First-principles data

formula, symmetry, system, functional, remark, result, measured
CuAuGe2, "P-3m1, no. 164", under biaxial strain of -1% in the (10-10) plane, PET-MAD-S 1.6 (machine-learned potential), -, strain-induced change in total energy 1.486 meV/atom; mean biaxial stress (tension positive) -1.334 GPa, -
cadmium thiochromite thiospinel, -, -, r²SCAN, without LO-TO splitting, maximum zone-center phonon frequency (no LO-TO splitting) 387 1/cm, "highest zone-centre phonon 396 cm⁻¹ (cubic spinel, single crystal, Raman scattering)"